Crystal  Symmetry  Case  Theory  Remark  Result  measured
Ca4CdAu3Zn8  Cm  -  DFT-PBEsol  -  density of states within about 0.4 eV of the Fermi level 0.510 states/eV per atom; energy of mixing from CaAuZn2 and CaCdZn2 in the Cmcm structure 7.196 meV/atom  -
GaSe  -  isolated sheet  DFT (r2SCAN)  -  lattice constant a 3.767 Å; height between the outermost atoms 4.754 Å  -
Rb2Li4Ac2Bi3Sb  Cm  -  SevenNet-l3i5 (machine-learned potential)  -  transverse speed of sound in a polycrystal 1.208 km/s; elastic Debye temperature 122.8 K  -
eta-Mn3N2  I4/mmm  -  DFT (r2SCAN)  not the ground state  density of states within about 0.2 eV of the Fermi level 0.390 states/eV per atom; spin polarisation near the Fermi level 13.61 %; largest spin moment on one atom 3.364 μB  ordered moment = 3.4 μB (for Mn, 11 K, neutron powder diffraction)
Bi2Sb2S3Te3  -  Zr_{Bi} defect in a sheet, 1 in 4  DFT (r2SCAN)  -  calculated widest gap near the Fermi level 0.461 eV; calculated gap between filled and empty levels 0.000 eV  -
Hf2AlB6  P6/mmm  -  optB88-vdW  -  density of states within about 0.2 eV of the Fermi level 0.141 states/eV per atom  -
VSnPtS6  Cm  -  N12  doubtful: it includes the strain energy of another functional's geometry  formation energy -0.3 eV/atom  -
PbSeO4  P21/c  -  hybrid DFT (HSE06)  -  volume 15 Å³/atom  volume = 14.95 Å³/atom (diffraction)
Ta2WGe6  C222  (001) facet, 6.7 Å film  DFT (r2SCAN)  -  mean distance to the nearest neighbour 2.589 Å; distance between the film's outermost nuclei 4.787 Å; shortest distance between two atoms 2.559 Å  -
TaBSe  R-3m  neutral Ta interstitial, 24-atom cell  r²SCAN+D3(BJ)  -  largest shift of a host atom 0.083 Å  -
Pd12In3Sn  P4/mmm  Ga_{In} defect (site 1 of 2), 1 in 6  r²SCAN+D3(BJ)-ATM  -  substitution energy 0.2 eV  -
InGa2Sb3  C2221  (110) facet, 12.0 Å film  DFT (r2SCAN)  -  work function 4.3 eV  -
SrBi2Al2O7  R32  neutral V_{Bi} defect, 48-atom cell, from the pure elements  DFT (r2SCAN)  -  formation energy 7.6 eV  -
La3PdIn11  P4/mmm  -  DFT-PBEsol  -  density of states within about 0.4 eV of the Fermi level 0.479 states/eV per atom  -
Mo4Ni3  Cmmm  Cr_{Mo} defect (15-fold site), 1 in 16  DFT-PBEsol  doubtful: the cells may be in different spin or electronic states, so their differences needn't come from the stated change  density of states within about 0.4 eV of the Fermi level 1.134 states/eV per atom  -
W3ReS4Se4  Pmm2  neutral Se_{W} defect (site 1 of 3), 24-atom cell, from the pure elements  DFT (r2SCAN)  doubtful: it includes the strain energy of another functional's geometry  formation energy 5.5 eV  -
IrPdSi2  P21/m  (010) facet, 10.5 Å film  optB88-vdW  -  work function 4.8 eV  -
Zn2SnSe4  I-4  Pb_{Sn} defect, 1 in 5  r²SCAN+rVV10  -  calculated widest gap near the Fermi level 0.899 eV; calculated gap between filled and empty levels 0.899 eV  -
1T-VSe2  -  Sb_{Se} defect, 1 in 18  r²SCAN+D3(BJ)  -  density of states within about 0.4 eV of the Fermi level 0.587 states/eV per atom; spin polarisation near the Fermi level 64.92 %; net spin moment of the cell 9.966 μB; largest spin moment on one atom 1.476 μB  -
Sn3Ge4Si5  Cm  neutral Ge vacancy (site 3 of 4), 24-atom cell, from the pure elements  DFT (r2SCAN)  -  formation energy 1.8 eV  -
Y2CS  P63/mmc  -  DFT-PBEsol  -  lowest optical phonon at the zone centre (negative if imaginary) 65.51 cm⁻¹  -
Sc3BSn  Pm-3m  C_{B} defect, 25% C  vdW-DF2  -  calculated gap between filled and empty levels 0.000 eV  -
Ru2CuZn9  P4/mmm  -  DFT (r2SCAN)  -  lattice constant a 3.737 Å; lattice constant c 11.46 Å  -
Sc3Ni8In  P3m1  -  optB86b-vdW  doubtful: it includes the strain energy of another functional's geometry  formation energy -0.5 eV/atom  -
CaAu6Zn6  C2/m  neutral Au vacancy (site 1 of 3), 26-atom cell  DFT (r2SCAN)  -  density of states within about 0.4 eV of the Fermi level 0.298 states/eV per atom  -
InAl7N8  Cm  neutral V_{Al} defect (site 3 of 5), 32-atom cell  AM05  -  net spin moment of the cell 3 μB; largest spin moment on one atom 0.466 μB  -
CrAl12  -  (001) surface slab, about 8 Å thick, with Ga for the outermost Al  DFT-PBEsol  doubtful  density of states within about 0.2 eV of the Fermi level 0.378 states/eV per atom; largest spin moment on one atom 0.967 μB  -
In4SiS4  Cc  O substituting for S (site 3 of 4), 1 in 16  DFT-PBEsol  -  calculated widest gap near the Fermi level 0.403 eV; calculated gap between filled and empty levels 0.403 eV  -
CsRbC2  Pnma  neutral V_{Cs} defect, 32-atom cell  DFT-PBEsol  -  net spin moment of the cell 1 μB; largest spin moment on one atom 0.035 μB  -
Mg5Pd  P31m  -  DFT (r2SCAN)  -  lattice constant a 5.290 Å; lattice constant c 4.811 Å  -
BaYAgS2Se  Cmcm  Sb_{Se} defect, 1 in 6  BLYP  doubtful: the moment doesn't fit the electron count, so bands are partly filled on this k-mesh  net spin moment of the cell 0.750 μB; largest spin moment on one atom 0.145 μB  -
Si4SeS  P-1  -  BEEF-vdW  -  volume 24 Å³/atom  -